{"compound": "tetragonal CdSTe4Zn4", "space_group": "I-4", "method": "HSE", "calculated band gap Eg [eV]": 2.2}
{"compound": "ScAlF6", "space_group": "Fm-3m", "method": "HSE", "calculated band gap Eg [eV]": 9.2}
{"compound": "cubic SeTi7", "space_group": "Fm-3m", "method": "r²SCAN", "calculated band gap Eg [eV]": 0.0}
{"compound": "trigonal BaF6NaY", "space_group": "P3", "method": "HSE", "calculated band gap Eg [eV]": 9.0}
{"compound": "orthorhombic CSnZr3", "space_group": "Cmcm", "method": "r2SCAN+rVV10", "calculated band gap Eg [eV]": 0.0}
{"compound": "tetragonal Al2BCaRu2", "space_group": "P4/mmm", "method": "GGA-PBEsol", "calculated band gap Eg [eV]": 0.0}
{"compound": "Nb3B4", "space_group": "Immm", "measured": "band gap 0 eV (metallic, no gap)", "method": "r2SCAN+rVV10", "calculated band gap Eg [eV]": 0.0}
{"compound": "tetragonal Ag16Be7CrGe8S32", "space_group": "I-4", "method": "r2SCANh", "calculated band gap Eg [eV]": 1.7}
{"compound": "tetragonal Ag2BeS4Sn", "space_group": "I-42m", "method": "DD-r2SCANH with spin-orbit coupling", "calculated band gap Eg [eV]": 1.7}
{"compound": "monoclinic BaO2Sn", "space_group": "P2_1/c", "method": "r2SCANh", "calculated band gap Eg [eV]": 2.3}
{"compound": "ScB3O6", "space_group": "C2", "method": "HSE06 with spin-orbit coupling", "calculated band gap Eg [eV]": 6.2}
{"compound": "orthorhombic BaF5Sb", "space_group": "Pbcm", "method": "HSE", "calculated band gap Eg [eV]": 6.1}
{"compound": "rhombohedral IrRbS2", "space_group": "R-3m", "method": "r²SCAN", "calculated band gap Eg [eV]": 1.5}
{"compound": "monoclinic Lu2O7Si2", "space_group": "C2/m", "measured": "optical gap 7.15 eV (10 K, exciton peak in synchrotron VUV luminescence excitation)", "method": "HSE", "calculated band gap Eg [eV]": 6.5}
{"compound": "BaAu2O4", "space_group": "I41/a", "method": "HSE", "calculated band gap Eg [eV]": 3.1}
{"compound": "triclinic CO7SiY2", "space_group": "P-1", "method": "r²SCAN", "calculated band gap Eg [eV]": 5.6}
{"compound": "wurtzite-derived N3PZn2", "measured": "band gap 3.7 eV (powder, diffuse reflectance)", "method": "evGW0", "calculated band gap Eg [eV]": 4.7}
{"compound": "tetragonal AgLa5S8", "space_group": "I-4", "method": "r2SCANh", "calculated band gap Eg [eV]": 2.5}
{"compound": "cubic Co5Nb", "space_group": "F-43m", "method": "r²SCAN", "calculated band gap Eg [eV]": 0.0}
{"compound": "triclinic Cs3Cu4O32RaS8", "space_group": "P1", "method": "r2SCAN+U", "calculated band gap Eg [eV]": 0.4}
{"compound": "Ag8Hg3Ge4OsTe8S8", "space_group": "P1", "method": "r2SCANh", "calculated band gap Eg [eV]": 0.0}
{"compound": "RbLiMoO4", "space_group": "Cc", "method": "r²SCAN", "calculated band gap Eg [eV]": 5.0}
{"compound": "rhombohedral GaO6TlZn3", "space_group": "R3m", "method": "DD-r2SCANH with spin-orbit coupling", "calculated band gap Eg [eV]": 2.6}
{"compound": "Mg2Ga2Te2S3", "space_group": "P-3m1", "method": "HSE", "calculated band gap Eg [eV]": 2.0}
{"compound": "Sr2GeO4", "space_group": "Pna21", "method": "r²SCAN", "calculated band gap Eg [eV]": 4.5}
{"compound": "Ag2InGaO4", "space_group": "P-3m1", "method": "HSE", "calculated band gap Eg [eV]": 1.8}
{"compound": "triclinic AsS2Te", "space_group": "P1", "method": "HSE", "calculated band gap Eg [eV]": 0.6}
{"compound": "tetragonal PtRhSn2Sr", "space_group": "P4/nmm", "method": "r²SCAN", "calculated band gap Eg [eV]": 0.0}
{"compound": "GdPtAl2", "space_group": "Cmcm", "method": "r²SCAN", "calculated band gap Eg [eV]": 0.0}
{"compound": "tetragonal AsCdK", "space_group": "P4/nmm", "method": "HSE", "calculated band gap Eg [eV]": 0.9}
{"compound": "orthorhombic Cr7N16Pt", "space_group": "Amm2", "method": "HSE", "calculated band gap Eg [eV]": 0.0}
{"compound": "hexagonal CaO11Ta4", "space_group": "P6_322", "measured": "band gap 4.4 eV (powder)", "method": "HSE", "calculated band gap Eg [eV]": 5.2}